{"formula": "MgRuZn", "sg": "Imma", "xc": "r2SCAN", "bulk modulus [GPa]": 129}
{"formula": "ordered BaMg₀.₅Zn₁.₅Al₂", "sg": "P4̄m2", "xc": "r2SCAN", "bulk modulus [GPa]": 49}
{"formula": "ZrTi₂InC", "sg": "P4/mmm", "xc": "r2SCAN", "bulk modulus [GPa]": 146}
{"formula": "MoB₂", "sg": "P6₃/mmc", "xc": "r2SCAN", "bulk modulus [GPa]": 312, "observed": "MoB2 (R-3m): bulk modulus 299 GPa (powder, synchrotron XRD in a diamond anvil cell)"}
{"formula": "CaB₂C₆", "sg": "Fmm2", "xc": "r2SCAN", "bulk modulus [GPa]": 139}
{"formula": "Zr₃Ir₂PdZn₃", "sg": "P6̄2m", "xc": "r2SCAN", "bulk modulus [GPa]": 157}
{"formula": "TiP4O12", "sg": "C2/c", "xc": "r2SCAN", "bulk modulus [GPa]": 29}
{"formula": "Na₂FeCl₄", "sg": "Pbam", "xc": "r²SCAN+U", "bulk modulus [GPa]": 31}